We ran WC on the (110) surface plane of tetragonal tungsten monophosphide (WP) [I4$_1$md, No. 109] (slab thickness = 3.4 Å) and found that its work function Φ is 4.56 eV.
We ran PBEsol on a tetragonal SnPbSe$_2$(100) slab [P4/nmm, No. 129] (slab thickness = 4.3 Å) and found that its valence band maximum below the vacuum level is 4.65 eV.
When rutile (titanium(IV) oxide) is calculated with PBE, the volume is 10.7 Å^3/atom. In the lab, it shows a volume of 10.41 Å³/atom (diffraction).
We ran MACE-MPA-0 (machine-learned potential) on monoclinic Hg$_4$S$_2$TeSe [Pm, No. 6] and found that its isotropic shear modulus μ (Hill approximation) is 12.57 GPa, its Young's modulus (Voigt–Reuss–Hill average) is 34.09 GPa, its frequency of the highest optical mode at Γ in the computed cell is 231.7 cm⁻¹, its formation energy referenced to the Pmn21 phases of Hg$_2$SSe and Hg$_2$STe is 3.768 meV atom⁻¹, its Poisson's ratio (Voigt–Reuss–Hill average) is 0.356 and its longitudinal sound velocity v$_l$ (polycrystalline) is 2.776 km/s.
We ran HSE06@PBE on the (110) surface of rock-salt BaSe [Fm-3m] (13.9 Å film) and found that its theoretical lowest direct band-gap energy E$_{dir}$ is 2.653 eV. In the lab, bulk BaSe (NaCl structure, Fm-3m) shows a smallest direct gap of 3.66 eV (2 K, at X).
We ran PBEsol on monoclinic In$_6$SbAs$_4$P [Cm, No. 8] and found that its average distance from P to its 4 nearest neighbors is 2.570 Å and its average distance from Sb to its 4 nearest neighbors is 2.791 Å.
When an α-dirhodium trioxide(0001) slab (slab thickness = 9.2 Å) is calculated with HSE06@PBE, the theoretical bandgap is 1.68 eV. In experiments on bulk Rh2O3 (corundum, R-3c), the optical gap is 1.22 eV (298 K, indirect, reflectance).
We ran r2SCAN on V substituting for Mo in W2MoSi6 [C222] (1 in 4) and found that its unit cell dimension a is 4.583 Å, its length of lattice vector b is 7.950 Å, its unit-cell parameter c is 6.558 Å, its average nearest-neighbor distance at the 10-coordinate dopant site is 2.576 Å and its change in average atomic volume is -0.511 %.
We ran optB88-vdW on a freestanding sheet of trigonal IrAsI [P3m1, No. 156] (4 monolayers) and found that its density of states within about 0.2 eV of the Fermi energy is 0.660 states/eV per atom.
We ran PET-OMAD-S+D3(BJ) (machine-learned potential) on Br at the S position (site 2 of 3) in trigonal W$_4$S$_3$Se$_5$ [P3m1, No. 156] (1-in-9 replacement) and found that its substitution energy E$_{sub}$ is 1.35 eV.
We ran PBE on face-centered cubic elemental ruthenium and found that its unit cell dimension a is 3.809 Å.
When a monoclinic B$_4$N$_3$P(010) slab [Cm, No. 8] (slab thickness = 4.1 Å) is calculated with PBEsol, the valence band maximum below the vacuum level is 6.15 eV.
When N at the O position (next to 3 Cd and 1 Zn) in rhombohedral ZnCdO$_2$ [R3m, No. 160] (1-in-14 replacement) is calculated with PBE, the net μ$_{spin}$ per cell is 1.074 μB and the highest spin moment of any atom is 0.415 μB.
When a sheet of Al4In2TeSe3S2 is calculated with PBE (remark: doubtful), the conduction band minimum below the vacuum level is 3.83 eV.
We ran MACE-MPA-0 (machine-learned potential) on a L21 SnNi$_2$Mg(110) slab (slab thickness = 4.4 Å) and found that its surface energy per unit area is 0.93 J/m2.
When a wurtzite indium monoarsenide(10-10) slab [P6$_3$mc, No. 186] (slab thickness = 7.4 Å) is calculated with PBEsol+D3, the valence band maximum below the vacuum level is 4.88 eV. As measured, InAs (F-43m) has an ionisation energy of 5.42 eV.
We ran HSEsol on VTaTe4 [P2/m] and found that its theoretical bandgap is 0.00 eV.
When orthorhombic LiNaO$_8$Cl$_2$ [Amm2, No. 38] is calculated with PBE, the average high-frequency dielectric constant is 2.217 and the n$_{avg}$ (long-wavelength limit, mean over directions) is 1.489.
We ran PBE on monoclinic PdPtGeSi [P2$_1$/m, No. 11] and found that its unit cell dimension a is 5.744 Å, its length of lattice vector b is 3.613 Å, its unit-cell parameter c is 6.173 Å and its lattice angle β of the conventional cell is 90.35 deg.
We ran r2SCAN on Mg at the Ni position (4-fold site) in tetragonal trinickel tetrasulfide (Ni$_3$S$_4$) [I4$_1$/amd, No. 141] (1-in-12 replacement) and found that its substitution energy E$_{sub}$ is -0.80 eV.
When Sb at the Sn position (next to 6 Se) in trigonal Sn$_3$TiS$_4$Se$_4$ [P3m1, No. 156] (1-in-9 replacement) is calculated with PET-OMAD-S+D3(BJ) (machine-learned potential), the substitution energy E$_{sub}$ is 0.54 eV.
We ran LDA on cubic trilithium antimonide (Li$_3$Sb) [Fm-3m, No. 225] and found that its theoretical maximum gap around the Fermi energy is 0.739 eV and its theoretical energy gap between occupied and unoccupied states is 0.739 eV. Experimentally, it has a band gap of 1.25 eV (β).
We ran PBE+D3(BJ) on trigonal Zr$_3$HfP$_4$I$_4$ [P3m1, No. 156] and found that its volume is 26.3 Å^3/atom.
When the (010) surface of Mg3Se2S [Cmc21] (7.2 Å film) is calculated with HSE06@PBE, the conduction band minimum below the vacuum level is 3.14 eV.
We ran HSE06 on Pb3Sn2Se4S [Cm] (remark: doubtful: it includes the strain energy of another functional's geometry) and found that its formation energy referenced to the C2/m phases of Pb$_3$Sn$_2$S$_5$ and Pb$_3$Sn$_2$Se$_5$ is 2.598 meV atom⁻¹.
When tetragonal PbZrGeSiO$_8$ [I-4, No. 82] is calculated with RPBE (remark: doubtful: it includes the strain energy of another functional's geometry), the ΔE$_f$ is -1.81 eV/atom.
When a neutral Ta vacancy in Ta4GeC3 [P-43m] (64-atom cell) is calculated with LDA, the density of states within about 0.4 eV of the Fermi energy is 0.417 states/eV per atom.
When a neutral Li vacancy in wurtzite LiBr [P63mc] (36-atom cell) is calculated with PBEsol, the net μ$_{spin}$ per cell is 1 μB and the highest spin moment of any atom is 0.126 μB.
We ran PET-OMat-S (machine-learned potential) on monoclinic Hf$_5$CPN$_3$ [Cm, No. 8] and found that its isotropic shear modulus μ (Hill approximation) is 123.3 GPa, its Young's modulus (Voigt–Reuss–Hill average) is 310.9 GPa, its frequency of the highest optical mode at Γ in the computed cell is 605.2 cm⁻¹, its formation energy referenced to the I4/m phases of Hf$_5$CN$_4$ and Hf$_5$CP$_4$ is 162.8 meV atom⁻¹, its Poisson's ratio (Voigt–Reuss–Hill average) is 0.261 and its longitudinal sound velocity v$_l$ (polycrystalline) is 5.550 km/s.
When HfZrSe2Te2 [P2/m] is calculated with LDA, the density of states within about 0.2 eV of the Fermi energy is 0.176 states/eV per atom.
We ran PBE on a neutral Li interstitial in Ge13Si3 [Cm] (32-atom cell) and found that its maximum host-atom displacement is 0.089 Å.
We ran optB88-vdW on a freestanding sheet of hexagonal tantalum(IV) selenide (TaSe$_2$) [P6$_3$/mmc, No. 194] (1 monolayer) and found that its energy of cleavage is 0.42 J/m2.